Simulation summary

With MACE-MPA-0 (machine-learned potential), we obtain for vanadium tungsten silicide (VWSi4) (C2/m) ((001)-plane biaxial strain: +2%) a volume of 13.5 Å^3/atom. Calculations on WMo3S5Se3 (Pm) with PBE+D3(BJ) yield a unit cell dimension a of 5.530 Å, a lattice parameter b of 3.198 Å, a lattice parameter c of 12.39 Å, a density of 6.582 g cm⁻³, an average distance from each atom to its closest neighbor of 2.431 Å and a β (conventional cell) of 90.51 °. With DFT (PBEsol), we obtain for sodium iron oxide (NaFe2O3) (P-3m1) (+1.5% strain applied along the [1-100] axis) (remark: not the ground state) a net magnetization of 1.50 Bohr magnetons per atom. With PBEsol0, we obtain for yttrium scandium nitride (YSc2N3) (P-3m1) (-2% strain applied along the [0001] axis) (remark: doubtful: the step to a band edge, which was taken from another method's bands, may not hold here) a calculated band gap of 1.39 eV. Calculations on ordered Ge0.25Sn0.375Si0.375 (R3m) (P = 1 GPa) with PBE+D3(BJ) yield a total DOS at the Fermi energy of 0.028 states/eV per atom. With r2SCAN meta-GGA, we obtain for sodium titanium chromium oxide (Na2TiCrO6) (P4/mmm) a calculated band gap of 0.00 eV. With PET-OMAD-S+D3(BJ) (machine-learned potential), we obtain for ordered W0.25Mo0.75S2 (Pmm2) (remark: without LO-TO splitting) a highest optical phonon frequency at Γ of 469 cm-1. Calculations on L21 MnFe2Si with DFT (PBEsol) yield a unit cell dimension a of 5.520 Å, a density of 7.688 g cm⁻³, an average distance from each atom to its closest neighbor of 2.390 Å, a distance from manganese to the closest atom in its first coordination shell of 2.390 Å and a maximum first-shell bond length around manganese of 2.390 Å. As measured, it has a = 5.663 Å (L21, 298 K). Calculations on tetragonal LaOCl (P4/nmm) with DFT (PBE) yield a calculated lowest direct bandgap of 4.099 eV. Calculations on lead niobium titanium oxide (Pb2NbTiO6) (P4mm) with DFT (PBE) yield a unit cell dimension a of 5.694 Å, a lattice parameter c of 4.040 Å and a ⟨d⟩ from the Nb site to its 6 NNs of 2.020 Å. With DFT (PBEsol), we obtain for Lu3Sb5O12 (I-43m) a calculated lowest direct bandgap of 3.027 eV. Calculations on a freestanding sheet of ordered InSe0.5S0.5 with HSE06@PBE (remark: doubtful) yield an ionization energy of 6.53 eV. Calculations on the Fe-Co-Ni compound Fe2Co2Ni3 (I4mm) with EAM (force field) yield a lowest Γ-point phonon frequency excluding acoustic modes (imaginary reported as negative) of 91.20 cm-1. Calculations on silver telluride (AgTe3) (Im-3m) (+0.75% strain applied along the [111] axis) with DFT-LDA yield a calculated band gap of 0.00 eV. When unstrained AgTe3 (phase not stated) is measured, the band gap is 0 eV (a metal, no gap). Calculations on Al2NP (R3m) (+2.4% biaxial strain in the (0001) plane) with vdW-DF-cx yield a calculated band gap of 0.00 eV. With r2SCAN meta-GGA, we obtain for yttrium fluoride (YF3) (Pm-3m) (input symmetry: R32, No. 155) a calculated lowest direct bandgap of 8.461 eV. With DFT (PBEsol), we obtain for Ge2ZrNbO6 (Pmm2) a volume of 13.4 Å^3/atom. Calculations on ordered Hf0.5Ti0.5N (P-6m2) with rSCAN yield a volume of 10.5 Å^3/atom. With r2SCAN meta-GGA, we obtain for ordered Ge0.75Si0.25O2 (P2) (remark: doubtful) a hole effective mass (harmonic mean over directions) of 1.041 m₀. Calculations on magnesium tantalum oxide (MgTa2O6) (P42/mnm) with WC yield an electron band mass of 1.66 m₀. With DFT (PBE), we obtain for hafnium tungsten oxide (HfWO5) (Pc) (applied [010]–[100] shear of +4.5%) a calculated lowest direct bandgap of 1.021 eV. With PET-OMAD-S (machine-learned potential), we obtain for TiTa2NbRu4 (Cmmm) a Voigt–Reuss–Hill shear modulus of 71.95 GPa and an E_VRH of 196.3 GPa. With HSE06@PBE, we obtain for ZnGa2Se4 (Ama2) (-0.5% biaxial strain in the (001) plane) a calculated lowest direct bandgap of 1.753 eV. In experiments on unstrained ZnGa2Se4 (defective stannite, I-42m), the band gap is 2.44 eV (single crystal, 0 K, temperature-dependent optical absorption). With r2SCAN+rVV10, we obtain for In2GaSeS3 (P3m1) (at 3 GPa) an electronic density of states near the Fermi level (within about 0.2 eV) of 0.442 states/eV per atom.